{"compound": "Bi3Sb3Se3TeS5", "system": "two-dimensional crystal", "method": "PBEsol", "remark": "doubtful", "EA [eV]": 4.87}
{"compound": "wurtzite ZnSe", "space_group": "P63mc", "system": "(10-10) surface, 13.8 Å film", "observed": "ZnSe (F-43m): electron affinity = 4.09 eV (300 K)", "method": "PBE+D3(BJ)", "EA [eV]": 3.90}
{"compound": "CdI2-type tin diselenide", "system": "two-dimensional crystal, 2-layer slab", "observed": "SnSe2 (P-3m1): electron affinity = 5.18 eV (n-type)", "method": "PBEsol+D3(BJ)", "EA [eV]": 5.37}
{"compound": "TaBiTe4(100) surface", "space_group": "Pmn2_1", "system": "film 3.9 angstroms in thickness", "method": "PW91", "EA [eV]": 3.46}
{"compound": "AgCuS (silver copper sulfide)", "space_group": "Cmcm", "system": "(010) surface plane, film 6.7 angstroms in thickness", "method": "PBEsol", "EA [eV]": 4.48}
{"compound": "wurtzite SiGe", "space_group": "P63mc", "system": "(11-20) surface, 7.9 Å film, hydrogen-capped", "method": "PBEsol", "EA [eV]": 3.15}
{"compound": "ScAlN2", "space_group": "P4/mmm", "system": "(110) surface, 4.3 Å film", "method": "PBE", "EA [eV]": 2.51}
{"compound": "AlInAsSb(110) surface", "space_group": "P222_1", "system": "film 13.1 angstroms in thickness", "method": "PBE", "EA [eV]": 4.03}
{"compound": "Al4PAs3(010) surface", "space_group": "Cm", "system": "film 7.9 angstroms in thickness", "method": "PBEsol", "EA [eV]": 3.97}
{"compound": "SnGeSb4Te6Se2", "system": "sheet", "method": "PBE", "EA [eV]": 4.26}
{"compound": "AlInSb2(11-20) surface", "space_group": "R3m", "system": "film 6.7 angstroms in thickness", "method": "PBEsol", "EA [eV]": 4.56}
{"compound": "AlGa2InP4(010) surface", "space_group": "Cm", "system": "film 7.8 angstroms in thickness", "method": "HSE06@PBE", "EA [eV]": 3.50}
{"compound": "wurtzite mercury sulfide(10-10) surface", "space_group": "P6_3mc", "system": "film 7.2 angstroms in thickness", "method": "r2SCAN", "EA [eV]": 4.83}
{"compound": "LiInTe2 (lithium indium telluride)", "space_group": "P3m1", "system": "(11-20) surface plane, film 4.5 angstroms in thickness", "method": "PBEsol", "EA [eV]": 3.70}
{"compound": "zinc-blende aluminum phosphide(110) surface", "space_group": "F-43m", "system": "film 15.5 angstroms in thickness", "method": "PBE", "EA [eV]": 4.53}
{"compound": "hexagonal germanium dioxide(0001) surface", "system": "film 5.7 angstroms in thickness", "method": "PBEsol", "EA [eV]": 6.23}
{"compound": "SnSSe", "space_group": "Cm", "system": "sheet, 2 layers", "method": "PBEsol+D3(BJ)", "remark": "doubtful", "EA [eV]": 5.20}
{"compound": "CoSbS (cobalt antimony sulfide)", "space_group": "P2_13", "system": "(001) surface plane, film 8.6 angstroms in thickness", "method": "LDA", "EA [eV]": 4.74}
{"compound": "AlN (aluminum nitride)", "space_group": "F-43m", "system": "(110) surface plane, film 6.2 angstroms in thickness", "observed": "AlN (wurtzite, P63mc): electron affinity = 1.9 eV (298 K)", "method": "HSE06", "EA [eV]": 2.79}
{"compound": "InBr3 (indium(III) bromide)", "space_group": "C2/m", "system": "two-dimensional crystal, thickness 1 layer", "method": "PBE+D3(BJ)", "EA [eV]": 4.34}
{"compound": "Li2ClF(110) surface", "space_group": "P4/mmm", "system": "film 4.8 angstroms in thickness", "method": "PBEsol", "remark": "doubtful: the cells may differ in a second way, such as a distortion that only some of them made, so their differences needn't come from the stated change", "EA [eV]": 1.38}
{"compound": "wurtzite ZnS", "space_group": "P63mc", "system": "(10-10) surface, 6.5 Å film", "observed": "ZnS (zincblende, F-43m): electron affinity = 3.9 eV", "method": "HSE06", "EA [eV]": 2.86}
{"compound": "BN", "space_group": "P-6m2", "system": "sheet, 3 layers", "observed": "BN (cubic, F-43m): electron affinity = -0.3 eV", "method": "rev-vdW-DF2", "EA [eV]": 1.56}
{"compound": "WSTe", "space_group": "P-3m1", "system": "two-dimensional crystal, thickness 1 layer", "method": "PW91", "remark": "doubtful", "EA [eV]": 3.09}
{"compound": "In2AsSb(11-20) surface", "space_group": "P3m1", "system": "film 4.4 angstroms in thickness", "method": "PBEsol", "EA [eV]": 3.66}
{"compound": "ZrTiO4 (zirconium titanate)", "space_group": "P2_1", "system": "(001) surface plane, film 10.3 angstroms in thickness", "method": "PBE", "EA [eV]": 1.65}
{"compound": "GeSiO4(010) surface", "space_group": "Pmn2_1", "system": "film 8.7 angstroms in thickness", "method": "rev-vdW-DF2", "EA [eV]": 5.44}
{"compound": "SnHfSr2O6(100) surface", "space_group": "I4/m", "system": "film 8.7 angstroms in thickness", "method": "PBE", "EA [eV]": 3.48}
{"compound": "Cu2O (cuprous oxide)", "space_group": "Pn-3m", "system": "(111) surface plane, film 9.9 angstroms in thickness", "observed": "Cu2O (cuprite, Pn-3m): electron affinity = 3.2 eV", "method": "PW91", "EA [eV]": 4.43}
{"compound": "Sb2SeTe2", "space_group": "R3m", "system": "two-dimensional crystal, 3-layer slab", "method": "PBE+D3(BJ)", "remark": "doubtful", "EA [eV]": 5.13}
{"compound": "ZnBeO2(110) surface", "space_group": "I-42d", "system": "film 9.1 angstroms in thickness", "method": "PBE", "EA [eV]": 3.66}
{"compound": "MoWTe4", "space_group": "Cm", "system": "two-dimensional crystal, thickness 1 layer", "method": "rev-vdW-DF2", "EA [eV]": 3.62}